Calculations on the (0 1 0) surface of SnSiO4 (Cmmm, #65) (thickness t = 9.8 Å) with PBE yield an ionization energy of 7.0 eV. Calculations on a 2D sheet of FeBr3 (R-3, #148) (N = 2 layers) with PBE yield an ionization energy of 6.4 eV. When MoS2 (2H monolayer, P63/mmc) is measured, the ionisation energy is 6.02 eV (monolayer, UPS). Calculations on a 2D sheet of 3R-MoS2 (N = 3 layers) with rev-vdW-DF2 (remark: doubtful) yield an ionization energy of 5.6 eV. Calculations on a 2D sheet of Ge2TeSe (Pmc21, #26) (thickness 1 layer) with rev-vdW-DF2 yield an ionization energy of 4.5 eV. In the lab, SnO (P4/nmm) shows an ionisation energy of 4.65 eV (film, p-type, measured in air, photoelectron spectroscopy in air). Calculations on a sheet of SnO (Pmn21) (2 layers) with LDA yield an ionization energy of 5.4 eV. Calculations on the (11-20) surface of Ga2CS (R3m, #160) (thickness t = 5.3 Å) with PBE yield an ionization energy of 4.9 eV. With LDA, we obtain for a 2D sheet of BiSbTe3 (C2/m, #12) (N = 2 layers) an ionization energy of 5.1 eV. With r²SCAN+rVV10, we obtain for a sheet of TaReS4 (Pm) (3 layers) (remark: doubtful) an ionization energy of 5.4 eV. With PBEsol, we obtain for the (11-20) surface of Na3LiS4 (P-6m2, #187) (thickness t = 6.5 Å) an ionization energy of 4.2 eV. Calculations on the (11-20) surface of NaHFCl (R3m, #160) (thickness t = 8.1 Å) with r2SCAN yield an ionization energy of 7.5 eV. With PBE0@PBE, we obtain for the (0 1 0) surface of beta-LiAsSe2 (thickness t = 10.8 Å) an ionization energy of 5.9 eV. Calculations on the (1 0 0) surface of In2AlP2Sb (Imm2, #44) (thickness t = 6.3 Å) with PBEsol yield an ionization energy of 4.9 eV. Calculations on the (11-20) surface of Sr2NI (R-3m, #166) (thickness t = 4.0 Å) with PBEsol+D3(BJ) yield an ionization energy of 2.5 eV. Calculations on the (10-10) surface of wurtzite AlP (P63mc, #186) (thickness t = 16.7 Å) with AM05 yield an ionization energy of 5.5 eV. Calculations on the (0 1 0) surface of m-HfO2 (thickness t = 7.7 Å) with LAK yield an ionization energy of 4.0 eV. With LDA, we obtain for a 2D sheet of MoSeTe (P63mc, #186) (thickness 1 layer) (remark: doubtful) an ionization energy of 5.7 eV.